[DFT (PBEsol)] HfAgZn2 in #225: formation energy = -0.11 eV/atom
[PET-OMAD-S (machine-learned potential)] ZnIn3AsSe4 in #1, ordered P1 structure with 44% unlike-atom pairs: formation energy = -0.47 eV/atom
[SCAN+rVV10] TiFeSi in P63/mmc (remark: doubtful: it includes the strain energy of another functional's geometry): formation energy = -0.48 eV/atom
[r2SCAN meta-GGA] Zr3P4 in #220: formation energy = -1.23 eV/atom
[SevenNet-l3i5 (machine-learned potential)] BaRuPtO6 in #162: formation energy = -1.25 eV/atom
[HSE06 hybrid DFT] FeAu3Cu in #15 (remark: doubtful: it includes the strain energy of another functional's geometry): formation energy = -0.03 eV/atom
[RPA@r2SCAN] Pt3Al in #139: formation energy = -0.60 eV/atom; vs measured: Pt3Al (P4/mbm): formation enthalpy = -280 kJ/mol (quoted from the de Boer 1988 and Pretorius 1991 compilations)
[SevenNet-l3i5 (machine-learned potential)] NbMn2Te6 in #12 (remark: doubtful: it includes the strain energy of another functional's geometry): formation energy = -0.28 eV/atom
[optB86b-vdW] Mo3Se4 in #166 (remark: not the ground state; doubtful: it includes the strain energy of another functional's geometry): formation energy = 0.20 eV/atom
[r2SCAN meta-GGA] Zr2CoGe2 in #12: formation energy = -0.76 eV/atom
[HSE06 hybrid DFT] TaNbAl6 in #65 (remark: doubtful: it includes the strain energy of another functional's geometry): formation energy = -0.46 eV/atom
[PET-OMat-S (machine-learned potential)] Ti2Cu3 in P4/nmm: formation energy = -0.13 eV/atom; vs measured: formation enthalpy = -46.8 kJ/mol (calorimetry)